DFT results

Ba3SrNb2O9 in P-3m1, No. 164, Ba-site K (12-fold site), 1/6 substitution by WC (remark: doubtful: the moment doesn't fit the electron count, so bands are partly filled on this k-mesh) -> M_tot per cell 0.854 μ_B, maximum local spin moment 0.120 μ_B
Ga3PAsSb in P3m1, No. 156 by MACE-MPA-0 (machine-learned potential) -> volume 24.6 Å³ per atom
wurtzite ZnTe in P63mc, (11-20) surface, 4.3 Å film by DFT-PBEsol -> electron affinity 2.87 eV [experiment: ZnTe (F-43m): electron affinity 3.5 eV (approximate value)]
CoNiB in Ima2 by DFT-PBEsol (remark: doubtful) -> spin polarization near EF -27.56 %
zinc-blende SiGe(110) surface in F-43m, No. 216, H-terminated 7.9 Å slab by HSE06@PBE -> theoretical VBM–CBM gap 1.87 eV [experiment: Si0.5Ge0.5 (alloy, amorphous): optical gap 1.45 eV (film, hydrogenated a-Si,Ge:H, about 50 at.% Ge, glow discharge, Tauc plot)]
KMgAs(11-20) surface in P63mc, No. 186, 8.9 Å slab by revPBE+D3 (remark: doubtful: it includes the strain energy of another functional's geometry) -> surface formation energy 0.54 J m-2
Sc2AlN3(10-10) surface in P-3m1, No. 164, 8.1 Å slab by DFT-PBEsol -> electron affinity 3.20 eV
MoFe2B4(001) surface in Immm, No. 71, 18.8 Å slab by DFT-PBEsol -> nearest-neighbor distance averaged over all atoms 1.932 angstrom, film thickness (nucleus to nucleus) 17.05 angstrom, minimum distance between any two atoms 1.776 angstrom
anhydrite II (calcium sulphate), (001) face, 10.5 Å slab by DFT-HSE06 -> electron affinity 1.14 eV
Si2CGe in P3m1, (11-20) surface, 3.5 Å film by DFT (LDA) -> ionization energy 4.97 eV
rhombohedral graphite (C) in R-3m, Si substituting for C, 1 in 32 by rev-vdW-DF2 -> unit-cell edge length a 2.500 angstrom, lattice parameter c 10.18 angstrom, average distance from the impurity site to the 3 nearest atoms 1.709 angstrom, volume change per atom 5.566 %
ZrTiSi2 in Pmn21, No. 31 by DFT (LDA) -> mean density of states in a window of roughly ±0.4 eV centred on EF 0.388 states/eV per atom
silicon nitride, slab model of the (0001) surface, around 7 angstroms thick, outermost nitrogen swapped out for arsenic by revPBE+D3(BJ) -> electron affinity 3.90 eV
Hf3Zr4C2N5 in I4mm, No. 107, N-site O (next to 1 Hf and 5 Zr), 20% O-doped by DFT-PBEsol -> mean density of states in a window of roughly ±0.4 eV centred on EF 0.295 states/eV per atom
TiPdSi2 in Pmc21, No. 26 by MACE-MPA-0 (machine-learned potential) -> volume 14.6 Å³ per atom
YSc5N6(100) surface in C2/m, No. 12, 14.6 Å slab by DFT-PBEsol (remark: doubtful: it includes the strain energy of another functional's geometry) -> surface formation energy 2.91 J m-2
rutile titania(100) surface, 4.6 Å slab by optB86b-vdW -> ionization energy 8.17 eV [experiment: TiO2 (P42/mnm): ionisation energy 8 eV ((110) face)]
Mo2S3Se in C2/m, sheet, 1 layer by PBE+D3(BJ) -> electron band mass 0.54 m_e
CaMg2Bi2 in P-3m1 by DFT-PBE -> formation enthalpy -0.54 eV per atom
BaPSe3 in P21/c, No. 14 by HSE06@PBE -> theoretical smallest direct gap 3.080 eV
SrCa3Mg8 in P3m1, Y substituting for Ca (next to 1 Ca, 12 Mg and 3 Sr), 1 in 9 by WC (remark: doubtful: it includes the strain energy of another functional's geometry) -> energy of substitution 0.26 eV
TlGaSSe in P-6m2, No. 187, Ga-site Fe, 1/8 substitution by DFT-HSE06 -> theoretical largest gap near EF 0.574 eV, theoretical energy gap between occupied and unoccupied states 0.574 eV, M_tot per cell 5 μ_B, maximum local spin moment 3.630 μ_B
InGaAlAs3 in P3m1, (11-20) surface, 8.2 Å film by DFT (LDA) (remark: doubtful: it includes the strain energy of another functional's geometry) -> surface formation energy 0.75 J m-2
La4SO3Te2 in C222, No. 21 by DFT-PBEsol -> highest zone-center phonon frequency of the computed cell 458.8 1/cm, mixing enthalpy with respect to I4/mmm La2O2Te and I4/mmm La2S2Te 110.4 meV per atom, harmonic average of the effective mass of holes over crystal directions 0.601 m_e